Calculated properties

Compound	Symmetry	Case	Functional	Result	observed
D019 Fe3Sn	P63/mmc	+3.6% shear strain between [11-20] and [0001]	LDA	density of states within about 0.2 eV of the Fermi level 0.645 states/eV per atom; spin polarisation near the Fermi level -20.07 %; largest spin moment on one atom 2.538 μB	unstrained Fe3Sn (P63/mmc): ordered moment 2.27 μB (single crystal, for Fe, 2 K, SQUID saturation magnetisation per Fe)
RhCo5 intermetallic	No. 123	lattice parameters set to RhCu5 values	r²SCAN+rVV10	density of states within about 0.2 eV of the Fermi level 0.785 states/eV per atom; spin polarisation near the Fermi level -59.20 %; largest spin moment on one atom 2.071 μB	-
Lu2Ga	I4/mmm	-	HSE06	density of states within about 0.2 eV of the Fermi level 0.546 states/eV per atom; mean Fermi velocity 4.741 10⁵ m/s; shear modulus (Hill average) 42.87 GPa; Young's modulus (Hill average) 104.0 GPa; elastic constant C11 112.1 GPa; elastic constant C12 21.70 GPa	-
zirconium titanium vanadium silicide ZrTiVSi6	No. 8	-	HSE06	density of states within about 0.2 eV of the Fermi level 0.340 states/eV per atom	-
InNbCu4 intermetallic	No. 216	-	HISS	density of states within about 0.2 eV of the Fermi level 0.193 states/eV per atom; spin polarisation near the Fermi level 89.22 %; largest spin moment on one atom 1.782 μB	-
Ta2In intermetallic	No. 139	lattice parameters set to V2In values	r²SCAN	density of states within about 0.2 eV of the Fermi level 0.561 states/eV per atom; mean Fermi velocity 4.637 10⁵ m/s	-
Ca2Cu2AsSb	No. 187	biaxially strained by +2.4% in the (10-10) plane	r²SCAN	density of states within about 0.2 eV of the Fermi level 0.141 states/eV per atom; energy relative to the unstrained cell 9.295 meV/atom; mean in-plane stress, positive in tension 2.753 GPa	-
TaNbCN	R3m	-	r²SCAN-L	density of states within about 0.2 eV of the Fermi level 0.287 states/eV per atom; mean Fermi velocity 7.608 10⁵ m/s	-
titanium palladium germanide TiPdGe	No. 189	biaxially strained by +2.4% in the (0001) plane	r²SCAN	density of states within about 0.2 eV of the Fermi level 0.361 states/eV per atom; energy relative to the unstrained cell 8.977 meV/atom; mean in-plane stress, positive in tension 3.810 GPa	-
Hf2Mn3Fe intermetallic	No. 166	ε = +2% along [0001], all other strain components zero	optB86b-vdW	density of states within about 0.2 eV of the Fermi level 0.981 states/eV per atom; spin polarisation near the Fermi level 0.59 %; largest spin moment on one atom 1.480 μB	-
Hf4ZnO2S	No. 187	-	LDA	density of states within about 0.2 eV of the Fermi level 0.662 states/eV per atom	-
iron boride FeB	No. 187	+2.25% (11-20) biaxial strain, out-of-plane dimension fixed	WC	density of states within about 0.2 eV of the Fermi level 0.478 states/eV per atom; mean Fermi velocity 3.393 10⁵ m/s	-
hafnium aluminum silicide Hf2AlSi2	No. 71	biaxially strained by +0.8% in the (010) plane	HSE06	density of states within about 0.2 eV of the Fermi level 0.336 states/eV per atom; energy relative to the unstrained cell 1.845 meV/atom; mean in-plane stress, positive in tension 2.178 GPa	-
Ta2VMo intermetallic	No. 225	-	AM05	density of states within about 0.2 eV of the Fermi level 1.228 states/eV per atom; mean Fermi velocity 5.095 10⁵ m/s	-
Ta3W2Nb intermetallic	No. 35	-	HISS	density of states within about 0.2 eV of the Fermi level 0.724 states/eV per atom	-
RuPdGaAl intermetallic	No. 216	-	HSE06	density of states within about 0.2 eV of the Fermi level 0.285 states/eV per atom; mean Fermi velocity 5.825 10⁵ m/s; shear modulus (Hill average) 83.47 GPa; Young's modulus (Hill average) 220.0 GPa; elastic constant C11 280.8 GPa; elastic constant C12 161.2 GPa	-
WIr4Al3	P4/mmm	on the lattice of WCu4Al3	r²SCAN	density of states within about 0.2 eV of the Fermi level 0.270 states/eV per atom	-
Zr2Se	P63/mmc	+0.5% biaxial strain in the (11-20) plane	r²SCAN	density of states within about 0.2 eV of the Fermi level 0.514 states/eV per atom; energy relative to the unstrained cell 0.765 meV/atom; mean in-plane stress, positive in tension 1.032 GPa	-
VTi3C2Si2	Pmm2	-	r²SCAN+SOC	density of states within about 0.2 eV of the Fermi level 0.529 states/eV per atom	-
sodium molybdenum chloride NaMoCl6	No. 148	uniaxial strain ε = +3% along [0001]	r²SCAN+SOC	density of states within about 0.2 eV of the Fermi level 0.579 states/eV per atom; largest spin moment on one atom 0.941 μB; largest orbital moment on one atom, in size 0.193 μB	-
ruthenium zinc silicide Ru6ZnSi	No. 123	lattice parameters set to Fe6ZnSi values	r²SCAN	density of states within about 0.2 eV of the Fermi level 0.924 states/eV per atom	-
CaF2-type NiSi2	-	uniaxial strain ε = +1% along [110]	HSE06	density of states within about 0.2 eV of the Fermi level 0.239 states/eV per atom; mean Fermi velocity 7.475 10⁵ m/s; energy relative to the unstrained cell 0.071 meV/atom; uniaxial stress, positive in tension 0.658 GPa	-
titanium vanadium carbide Ti5VC3	No. 157	-	HSEsol	density of states within about 0.2 eV of the Fermi level 0.641 states/eV per atom	-
SrMgCd5 intermetallic	No. 119	-	OFR2	density of states within about 0.2 eV of the Fermi level 0.321 states/eV per atom	-